DFT results

When the PtCu₃ (100) surface (space group I4/mmm) (9.3 Å slab) is calculated with GGA-PBEsol, the E_surf is 2.01 J/m2.
When tetrataenite (FeNi) is calculated with DFT-LDA, the total magnetic moment per atom is 1.55 μ_B/atom. Experiment gives FeNi (alloy, Fm-3m) a saturation moment per atom of 1.64 μB (magnetic induction).
We ran r²SCAN+D3(BJ) on LaPtInGa₂ (space group P4/nmm) and found that its heat of formation is -0.88 eV/atom.
We ran HSE06 hybrid DFT on the Ba₄SbTe₂Br (100) surface (space group I4/mmm) (10.3 Å slab) and found that its nearest-neighbor distance averaged over all atoms is 3.403 Å, its distance between the top and bottom atomic planes of the slab is 7.101 Å and its shortest interatomic contact is 3.318 Å.
When a sheet of TiS2 (space group P63mc) (2 layers) is calculated with r2SCAN meta-GGA, the electron affinity χ is 5.81 eV.
When a substitutional Nb impurity at the Sn site (Nb_Sn) in rock-salt stannous selenide (doped with 6.25% niobium) is calculated with SCAN+rVV10, the net spin magnetization integrated over the cell is 3 μB and the largest local magnetic moment (spin contribution) is 1.942 μB.
We ran r2SCAN meta-GGA on the Mg₃ScNi₄ (110) surface (space group P4/mmm) (10.9 Å slab) and found that its WF is 4.06 eV.
When the (100) surface of Ir3Cu4Al3 (space group P2/m) (11.3 Å film) is calculated with r²SCAN+SOC (remark: doubtful: it includes the strain energy of another functional's geometry), the E_surf is 1.92 J/m2.
When the LaPdGeP (100) surface (space group P4/nmm) (8.3 Å slab) is calculated with r2SCAN meta-GGA, the electronic density of states near the Fermi level (within about 0.2 eV) is 0.425 states/eV per atom.
We ran GGA-PBEsol on a neutral W vacancy in TiNbWN3 (space group P-6) (36-atom cell) (remark: doubtful: the average over energy may be far from the value at the Fermi level itself, and can even change the other way) and found that its electronic density of states near the Fermi level (within about 0.4 eV) is 0.205 states/eV per atom.
We ran vdW-DF-C09 on neutral interstitial P (Pᵢ) in ordered AlP₀.₇₅As₀.₂₅ (space group Amm2) (32-atom cell, chemical potentials of the pure elements) (remark: doubtful: it includes the strain energy of another functional's geometry) and found that its formation enthalpy is 3.42 eV.
We ran optB86b-vdW on a substitutional Bi impurity at the Sb site (Bi_Sb) (site 2 of 2) in CaSb (space group P6̄2m) (1-in-18 replacement) (remark: doubtful: it includes the strain energy of another functional's geometry) and found that its ΔE_sub is 0.33 eV.
When a neutral vacancy on the Rh sublattice (V_Rh) in SrRhGe₂Si (space group I4mm) (supercell of 45 atoms) is calculated with r2SCAN meta-GGA, the average outward breathing displacement of the defect's nearest neighbours is 0.083 Å and the maximum displacement of a host atom from its unrelaxed position is 0.383 Å.
When ordered Ga₀.₇₅Al₀.₂₅P₀.₇₅Sb₀.₂₅ (space group Amm2) is calculated with r2SCAN meta-GGA, the lattice parameter a is 3.981 Å, the b-axis lattice constant is 7.978 Å and the c lattice constant is 11.28 Å.
We ran HSE12s on the (001) surface of ZrMoGe (space group Pnma) (4.1 Å film) and found that its WF is 4.31 eV.
We ran PET-OMAD-S (machine-learned potential) on Ag2HgSiS4 (space group I-42m) and found that its elastic constant C44 is 23.48 GPa, its Poisson's ratio (Voigt–Reuss–Hill average) is 0.369, its polycrystalline P-wave velocity is 4.060 km/s, its transverse sound velocity v_t of the polycrystalline aggregate is 1.852 km/s and its θ_D from elastic constants is 222.9 K.
We ran r2SCAN meta-GGA on a neutral Sn-on-Ge antisite (Sn_Ge) (site 1 of 5) in SnGe₁₁ (space group P31m) (36-atom simulation cell, Ge-rich chemical potentials) (remark: doubtful) and found that its formation enthalpy is -0.35 eV.
We ran HSE06 hybrid DFT on the (100) surface of CoPt3 (space group I4/mmm) (7.6 Å film) (remark: doubtful: it includes the strain energy of another functional's geometry) and found that its E_surf is 1.84 J/m2.
We ran r2SCAN meta-GGA on ZrW₂MoN₂ (space group P4mm) and found that its lattice parameter a is 3.034 Å, its c lattice constant is 8.412 Å, its mass per unit volume is 12.50 g/cm³, its nearest-neighbor distance averaged over all atoms is 2.206 Å and its shortest interatomic contact is 2.135 Å.
When Ga substituting for Zn (site 2 of 2) in MgZn7O8 (space group I-4m2) (1 in 14) is calculated with r2SCAN meta-GGA, the optical reflectance for 589 nm light is 3.758 %, the index of refraction at 589 nm is 1.480, the k (589 nm) is 0.031, the index of refraction at 193 nm is 1.944 and the k (193 nm) is 0.425.
We ran r2SCAN meta-GGA on ordered GaAlTe₁.₅Se₁.₅ (space group P1) and found that its electron effective mass is 0.25 mₑ.
We ran MACE-MPA-0 (machine-learned potential) on the PtCu₂Al (110) surface (space group F4̄3m) (6.3 Å slab) and found that its E_surf is 1.27 J/m2.
When the palladium monoselenide (101) surface (space group P4₂/mmc) (6.3 Å slab) is calculated with GGA-PBEsol (remark: doubtful: this method may have relaxed the cell to another structure than the given one), the WF is 4.97 eV.
We ran HSE06 hybrid DFT on the TaNi₃ (0001) surface (space group P6₃/mmc) (8.5 Å slab) and found that its calculated E_g is 0.00 eV.